* magnesium metasilicate (C2/m): MACE-MPA-0 (machine-learned potential) GH 80.50 GPa, Young's modulus E in the Hill approximation 198.5 GPa, VRH Poisson's ratio 0.233, longitudinal sound velocity vl (polycrystalline) 8.499 km/s, transverse wave speed cT in a polycrystalline solid 5.016 km/s, θD from elastic constants 757.5 K; vs measured: MgSiO3 (Pbca): Debye temperature 732 K (single crystal, from elastic constants, mean sound speed from measured single-crystal elastic constants); MgSiO3 (Pnma): shear modulus 177 GPa (Brillouin scattering); MgSiO3 (bridgmanite, Pnma): longitudinal speed of sound 10.94 km/s; MgSiO3 (enstatite, Pbca): Poisson's ratio 0.22; MgSiO3 (perovskite, Pnma): transverse speed of sound 6.57 km/s (298 K, Brillouin scattering); MgSiO3 (phase not stated): Young's modulus 90 GPa (ceramic)
* ordered GaTe0.5Se0.5 (P-6m2), neutral lithium interstitial, calculated in a cell of 32 atoms: r2SCAN+D3(BJ) maximum host-atom displacement Δr_max 0.091 Å
* ordered Sn0.5Ge0.25Si0.25 (R3m): DFT-HSE06 computed electronic band gap 0.5 eV
* RuCoAl2 (Fm-3m): DFT-PBEsol electronic density of states near the Fermi level (within about 0.4 eV) 0.655 states/eV per atom
* BeGePAs (R3m): PET-OMat-S (machine-learned potential) cell volume per atom 19 Å³ per atom
* SnGe2Si5 (Cm): PBE0 computed electronic band gap 1.6 eV
* ordered GeS0.5Se0.5 (P21/m): HSE06@PBE computed electronic band gap 1.5 eV; vs measured: GeS0.5Se0.5 (alloy, Pnma): band gap 1.28 eV (optical absorption)
* Al2CS (R-3m), (11-20) surface, 8.0 Å film: PBE+D4 (remark: doubtful: it includes the strain energy of another functional's geometry) E_surf 2.0 J/m^2
* Sr-122 (I4/mmm): PW91 electronic density of states near the Fermi level (within about 0.2 eV) 0.570 states/eV per atom
* aluminum thiophosphate (I-4), germanium-for-phosphorus substitution, with 12.5% germanium: DFT-r2SCAN a-axis length 5.565 Å, c-axis lattice parameter 8.824 Å, ⟨d⟩ from the doped site to its 4 NNs 2.209 Å, ΔV_atom/V_atom 0.408 %
* Al4Ga2P3Sb3 (Pm): DFT-PBEsol cell volume per atom 24 Å³ per atom
* GeBi2Te4 (R-3m), neutral Te vacancy (3-fold site), 28-atom cell, from the pure elements: PET-MAD-S 1.6 (machine-learned potential) (remark: doubtful: it includes the strain energy of another functional's geometry) defect formation energy 1.6 eV
* indium antimonide, (110) surface, 14.1 Å thin film: HSE03 E_vac − E_VBM 4.8 eV; vs measured: ionisation energy 4.84 eV (single crystal, (110) face, 1x1 surface)
* Th3B2C3 (P2/m): DFT-PBEsol a-axis length 3.629 Å, unit cell dimension b 3.764 Å, c-axis lattice parameter 9.182 Å, calculated density 10.14 g/cm3, mean NN distance 2.059 Å, angle between the a and c axes of the conventional cell 100.3 degrees; vs measured: a = 3.703 Å (single crystal, single-crystal X-ray diffraction, on the paper's own axes), density 9.94 g/cm³ (from unit cell)
* InCu7O4 (indium copper oxide) (C2/m), neutral indium antisite on the copper site (site 2 of 4), 36-atom supercell, elemental reference states: DFT-PBEsol defect formation energy -0.2 eV
* CdMgSSe (P3m1), (11-20) surface, 8.3 Å film: DFT-PBE E_vac − E_VBM 6.3 eV
* ordered Mg0.5Cd0.5S0.5Te0.375Se0.125 (Imm2): DFT-PBEsol orientationally averaged effective hole mass (harmonic average) 0.354 m₀, excess enthalpy over a mechanical mixture of Pmm2 MgCdSSe and Pmm2 MgCdSTe 5.318 meV per atom
* ordered MgTe0.125S0.375Se0.5 (R-3m): mBJ orientationally averaged effective hole mass (harmonic average) 0.463 m₀
* Al5InSb6 (aluminum indium antimonide) (P31m), (10-10) surface, 13.1 Å thin film: MACE-MPA-0 (machine-learned potential) E_surf 0.5 J/m^2
* ordered Na0.5Li0.5BaCa2N (Amm2): PET-OMAD-S (machine-learned potential) frequency of the highest optical mode at Γ in the computed cell 504.3 cm^-1, excess enthalpy over a mechanical mixture of P-6m2 NaLiBa6N2 and P-6m2 NaLiCa6N2 8.980 meV per atom
* tetragonal copper iodide, ultrathin sheet, 5 monolayers: PBE+D3(BJ) electron effective mass 0.21 m₀
* low cristobalite (silica): DFT-PBE a-axis length 5.084 Å, c-axis lattice parameter 7.098 Å, calculated density 2.176 g/cm3, mean NN distance 1.626 Å, separation of the closest pair of atoms 1.626 Å; vs measured: a = 4.979, c = 6.95 Å (301 K, diffraction), density 2.26 g/cm³ (cristobalite, X-ray density, phase in fly ash sintered at 1200 C, X-ray diffraction)
* Hf3S5Te, ultrathin sheet: RPBE (remark: doubtful) E_vac − E_VBM 5.0 eV
* silver cobalt oxide (R-3m), (11-20) surface, 5.7 Å thin film: DFT-PBEsol E_surf 1.5 J/m^2
* GaGe2SbTe5 (P3m1), neutral gallium antisite on the germanium site (site 1 of 2), calculated in a cell of 36 atoms: vdW-DF-cx electronic density of states near the Fermi level (within about 0.4 eV) 0.349 states/eV per atom
* S-Al2CuMg, (001) surface, 14.2 Å thin film: DFT-PBEsol E_vac − EF 4.3 eV
* Li3PSe3S (Cm): DFT-r2SCAN cell volume per atom 22 Å³ per atom
* intermetallic RuRhAl2 (P4/mmm): SevenNet-0 (machine-learned potential) lowest zone-centre optic mode frequency (negative when imaginary) 67.18 cm^-1
* MoSiC2 (P3m1), (11-20) surface, 6.2 Å thin film: MACE-MPA-0 (machine-learned potential) E_surf 2.1 J/m^2
* ordered InSbTe1.5Se1.5, ultrathin sheet: DFT (LDA) computed electronic band gap 0.3 eV
* GaAl3N4 (Cm), (010) surface, 6.3 Å film: DFT-PBEsol EA 3.4 eV
* intermetallic ScAg2Al (Fm-3m): PET-OMat-S (machine-learned potential) cell volume per atom 18 Å³ per atom; vs measured: volume 17.68 Å³/atom (diffraction)